Calculated properties

[PBEsol] Co (Fm-3m): volume = 10.5 Å3/atom; vs measured: volume 11.17 Å³/atom (diffraction)
[PBE] ordered Mg₀.₇₅Zn₀.₂₅O (Pm3̄m, No. 221), under +1.2% shear between [001] and [110]: mean nearest-neighbour (NN) spacing = 2.136 angstrom, minimum first-shell distance around Mg = 2.136 angstrom, longest Mg–X distance (X = first-shell neighbor) = 2.136 angstrom
[PBEsol+D3(BJ)] Janus SnSSe (P3m1), -1.2% biaxial strain in the (0001) plane: volume = 22.2 Å3/atom
[MACE-MPA-0+D3(BJ) (machine-learned potential)] BaAl2HfO6 (R32) (remark: without LO-TO splitting): highest phonon wavenumber at q = 0 (without LO–TO splitting) = 757 cm^-1
[PBE] alpha-germanium(II) telluride (R3m, No. 160), (0001) plane strained biaxially by +2.25%: strain along the (0001) plane normal = -2.132 %
[PBEsol] V₂Ti₄HfN₇ (R3m, No. 160) (remark: doubtful: it includes the strain energy of another functional's geometry): ΔEf = -1.70 eV/atom
[PBEsol] InGaSSe, sheet, +1% biaxial strain in its plane (remark: doubtful): conduction band minimum below the vacuum level = 4.40 eV
[Tersoff (force field)] α-quartz silicon(IV) oxide, (0001) plane strained biaxially by -3%: strain energy per atom = 8.274 meV atom⁻¹, mean in-plane stress σ∥ (positive = tensile) = -3.232 GPa
[PBEsol] alpha-LiH2N (I-4), +0.75% shear strain between [001] and [110] (remark: doubtful): orientationally averaged effective hole mass (harmonic average) = 4.054 mₑ
[LDA] LaNdH6 (R-3m), +0.75% biaxial strain in the (0001) plane: calculated band gap = 0.00 eV
[PBE] LaCsO₂ (P6₃/mmc, No. 194) (remark: doubtful): orientationally averaged effective hole mass (harmonic average) = 1.562 mₑ
[PBE] Cd₂Mg₂I₅Cl₃, 2D sheet: conduction band minimum below the vacuum level = 3.88 eV
[LDA] aluminium nitride (remark: without LO-TO splitting): highest phonon wavenumber at q = 0 (without LO–TO splitting) = 730 cm^-1; vs measured: AlN (F-43m): highest zone-centre phonon 646 cm⁻¹ (film, infrared spectroscopic ellipsometry)
[PBEsol] Ga₃AsSb₂ (Imm2, No. 44): longest As–X distance (X = first-shell neighbor) = 2.514 angstrom
[PBEsol] ordered In₀.₅Ga₀.₅P (P3m1, No. 156): θD from elastic constants = 345.8 K
[vdW-DF] AgScO2 (I41/amd): volume = 13.3 Å3/atom